{"formula": "V5Ga4", "sg": "I4/mmm", "case": "under biaxial strain of +0.75% in the (001) plane", "xc": "DFT (r2SCAN)", "volume [Å³/atom]": 14.1}
{"formula": "Sc3Cu4", "sg": "I4/mmm", "xc": "MACE-MPA-0 (machine-learned potential)", "volume [Å³/atom]": 16.5}
{"formula": "MgCu2TiO4", "sg": "I-4", "xc": "DFT (PBEsol)", "volume [Å³/atom]": 11.7}
{"formula": "CuTi2Te4", "sg": "C2/m", "xc": "DFT (PBEsol)", "volume [Å³/atom]": 22.7}
{"formula": "InGa5P6", "sg": "Pmm2", "xc": "GFN1-xTB (tight binding)", "volume [Å³/atom]": 22.9}
{"formula": "AuSnSb", "sg": "P213", "case": "under biaxial strain of +1% in the (001) plane", "xc": "DFT (r2SCAN)", "volume [Å³/atom]": 25.3}
{"formula": "Y2TiAu6", "sg": "P6/mmm", "xc": "MACE-MPA-0 (machine-learned potential)", "volume [Å³/atom]": 20.7}
{"formula": "tetragonal InTe", "sg": "I4/mcm", "case": "+2.4% uniaxial strain along [001]", "xc": "DFT (PBEsol)", "volume [Å³/atom]": 30.6, "observed": "unstrained InTe (Fm-3m): volume 29.22 Å³/atom (diffraction)"}